First-principles data

MgBi$_{2}$SnO$_{6}$ [Cm], at 5 GPa by HSE06 (remark: doubtful: the step to a band edge, which was taken from another method's bands, may not hold here) → theoretical minimum direct band gap 4.276 eV
WMo$_{3}$Te$_{8}$ [Pmm2], +1.6% biaxial strain in the (010) plane by rev-vdW-DF2 (remark: doubtful) → conduction-band effective mass 0.56 m₀
PbSeO$_{3}$, isolated sheet, +1.5% biaxial strain in its plane by LDA → conduction-band effective mass 1.09 m₀
Co2PtCu [Cm] by BLYP (remark: doubtful: it includes the strain energy of another functional's geometry) → heat of formation 0.08 eV/atom
MoSeTe [P$\bar{6}$m2] by rVV10 → heat of formation -0.36 eV/atom
CV2 [P-3m1], +2.25% biaxial strain in the (0001) plane, other dimensions held by PBE → theoretical VBM–CBM gap 0.00 eV; vs experiment: unstrained VC0.5 (alloy, orthorhombic, Pbcn): band gap 0 eV (a metal, no gap)
lonsdaleite (C), -0.8% biaxial strain in the (0001) plane by non-SCC DFTB (tight binding) → atomic volume 5.6 A^3/atom; vs experiment: unstrained C (P63/mmc): volume 5.66 Å³/atom (diffraction)
Hg4ZnTe5 [I-4m2], +2.25% biaxial strain in the (110) plane, other dimensions held by AM05 → ΔE vs. the undeformed cell 9.160 meV/atom, average of the two in-plane principal stresses (tension taken as positive) 1.797 GPa
FeNiB [Ima2], +2.4% uniaxial strain along [010] by r²SCAN → theoretical VBM–CBM gap 0.00 eV
HfTiTa2O8 [C222] by PBEsol → largest on-site spin moment 0.683 μ_B
MgCr$_{6}$Al$_{2}$GaAs$_{3}$ [P$\bar{6}$m2], -0.5% biaxial strain in the (0001) plane by PET-OMAD-S (machine-learned potential) → atomic volume 13.6 A^3/atom
InBi$_{3}$Te$_{3}$ [R3m], +1% biaxial strain in the (0001) plane by optB88-vdW → ΔE vs. the undeformed cell 0.461 meV/atom, average of the two in-plane principal stresses (tension taken as positive) 0.324 GPa